Calculated properties

PdMnFe2 in Fm-3m, under 5 GPa
functional: GGA-PBEsol
calculated E_gap: 0.0 eV

HgAg2SiSe3Te in Cm, -0.75% biaxial strain parallel to (010)
functional: r²SCAN
elastic strain energy: 0.701 meV atom⁻¹
average in-plane stress (σxx + σyy)/2 (tensile > 0): -0.531 GPa

C4H6N4O3S2 in P-1, -1.5% equibiaxial strain in (100), other strain components zero
functional: HSE06+D3(BJ)
calculated E_gap: 4.4 eV

Cu3Co2Mo3 in P-62m
functional: MACE-MPA-0 (machine-learned potential)
modulus of rigidity (Hill average): 50.23 GPa
isotropic Young's modulus in the Voigt–Reuss–Hill (VRH) scheme: 137.0 GPa
C11: 222.4 GPa
C12: 141.5 GPa
C13: 131.2 GPa
C33: 259.9 GPa

SnCu6 in R-3m
functional: SevenNet-0 (machine-learned potential)
volume per atom: 13 Å^3/atom

SnGeSi6 in I-4, -1.2% biaxial strain in the (100) plane
functional: MACE-MPA-0 (machine-learned potential)
elastic strain energy: 2.493 meV atom⁻¹
average in-plane stress (σxx + σyy)/2 (tensile > 0): -1.472 GPa

C6FCl2N3O6 in C2, under 1.5 GPa
functional: rVV10
calculated lowest direct bandgap: 2.335 eV

Ca2Rh3Pt in R-3m, at 2.5 GPa
functional: r²SCAN
volume per atom: 18 Å^3/atom

Rb3MnCl5 in I4/mcm
functional: PBEsol+DMFT
largest long-lived d-shell local moment in the paramagnetic state: 4.836 Bohr magnetons
largest unscreened (instantaneous) d-shell local moment: 4.852 Bohr magnetons

Pt3HfSe5Te3 in P3m1
functional: SCAN+rVV10
DOS within ~0.4 eV of EF: 0.276 states/eV per atom

ordered W0.75Mo0.25Ge0.5Si1.5 in Pm, +3% strain along the [010] axis, no transverse cell relaxation
functional: GGA-PBEsol
DOS within ~0.4 eV of EF: 0.166 states/eV per atom
elastic strain energy: 16.51 meV atom⁻¹
longitudinal stress in uniaxial tension (+) or compression (−): 12.49 GPa

C10H4Cl5NO2S in P-1, -1% [001] uniaxial strain
functional: HSE06+D3(BJ)
CBM effective mass: 4.42 m_e

foordite tin niobate, +4.5% biaxial strain parallel to (001)
functional: PET-MAD-S 1.6 (machine-learned potential)
volume per atom: 14 Å^3/atom
measured: unstrained SnNb2O6 (C2/c): volume = 12.87 Å³/atom (diffraction)

C24H28N2O4 in C2/c, at 2 GPa
functional: rVV10
CBM effective mass: 1.46 m_e

C10H14O4Pt in P-1, under 1.5 GPa
functional: HSE06+D3
calculated lowest direct bandgap: 3.664 eV
hole conductivity effective mass (directional harmonic mean): 1.678 m_e

Zr3NO in R-3
functional: revTPSS
remark: doubtful: it includes the strain energy of another functional's geometry
ΔEf: -1.9 eV/atom

C4H12Al2B12Cl12 in P21/c
functional: rVV10
volume per atom: 15 Å^3/atom
measured: volume = 15.47 Å³/atom (100 K, diffraction)

InAl3Ru2Ag in Amm2, +2.4% biaxial strain parallel to (001)
functional: GGA-PBEsol
volume per atom: 16 Å^3/atom

SmNaTl2Cl6 in Fm-3m
functional: GGA-PBEsol
volume per atom: 29 Å^3/atom

ZrPd2In in P4/mmm
functional: r2SCAN+SOC
volume per atom: 18 Å^3/atom

La2Ir5PtCd in Cm, at 20 GPa
functional: GGA-PBEsol
DOS within ~0.2 eV of EF: 0.885 states/eV per atom

CrTa3Zr2 in R-3m, +1.2% [1-100] uniaxial strain
functional: WC
589 nm reflectivity: 62.17 %
index of refraction n for 589 nm light: 3.953
extinction coefficient k at 589 nm: 4.156
index of refraction n for 193 nm light: 1.271
extinction coefficient k at 193 nm: 2.661

TlCuTe2 in P-4m2
functional: WC
lowest zone-center optical phonon frequency (negative if imaginary): 36.17 cm-1

NbAg3O4 in I-42m
functional: r²SCAN
ΔEf: -1.3 eV/atom